Simulation summary

At the vdW-DF-cx level, tantalum pentachloride (TaCl5) (space group C2/m) shows an E_form of -1.50 eV atom⁻¹. When it is measured, the formation enthalpy is -859.8 kJ/mol (298 K).
According to HSE06, Zn2Te3O8 (space group C2/c) has an E_form of -1.17 eV atom⁻¹. Experiment gives it a formation enthalpy of -1722 kJ/mol (powder, 298.15 K, acid-solution calorimetry in 5 N HCl).
At the r2SCAN+rVV10, corrected for spin-orbit coupling level, cubic perovskite thallium manganese chloride (space group Pm-3m) shows an E_form of -1.48 eV atom⁻¹.
At the BEEF-vdW, with its ensemble's spread level, CsCl-type LaAg shows an E_form of -0.27 eV atom⁻¹.
According to PBE0, tetragonal dimanganese antimonide has an E_form of -0.22 eV atom⁻¹. Experimentally, it has a formation enthalpy of -7.8 kcal/mol (298 K).
According to LAK, B2 RuGa (space group Pm-3m) has an E_form of -0.34 eV atom⁻¹. As measured, it has a formation enthalpy of -70.8 kJ/mol, or -0.367 eV per atom (give or take 0.024, by direct synthesis calorimetry).
At the PBE0 level, cotunnite-type PbBr2 (space group Pnma) shows an E_form of -1.00 eV atom⁻¹. Experimentally, it has a formation enthalpy of -278.7 kJ/mol (standard enthalpy quoted from a thermochemical table).
According to r2SCAN+rVV10, Th2Se5 (space group Pbcn) has an E_form of -1.80 eV atom⁻¹.
At the HSEsol level, thallium(I) telluride (Tl2Te) (space group C2/c) shows an E_form of -0.30 eV atom⁻¹. Experimentally, it has a formation enthalpy of -92 kJ/mol (298 K).
At the vdW-DF-cx level, LaTi2Al20 (space group Fd-3m) shows an E_form of -0.26 eV atom⁻¹.
At the vdW-DF3-opt2 level, Ni4B3 (space group Pnma) shows an E_form of -0.28 eV atom⁻¹. Measurements on it find a formation enthalpy of -179.1 kJ/mol (orthorhombic, 298 K).
At the r²SCAN level, YNiC2 (space group Amm2) shows an E_form of -0.43 eV atom⁻¹.
According to optB88-vdW, Mn2Al3Si3O11(OH)3 (space group P2_1/m) has an E_form of -2.52 eV atom⁻¹.
At the MS2 level, XA-type Fe2CoSi shows an E_form of -0.35 eV atom⁻¹.
According to r²SCAN, ilmenite cobalt titanate has an E_form of -2.48 eV atom⁻¹. Experiment gives it a formation enthalpy of -291.5 kcal/mol, or -2.528 eV/atom (298 K).
According to revPBE+D3, lithium metasilicate (Li2SiO3) (space group Cmc2_1) has an E_form of -2.57 eV atom⁻¹. Experiment gives it a formation enthalpy of -1649.5 kJ/mol, or -2.8493 eV/atom (orthorhombic, 298.15 K).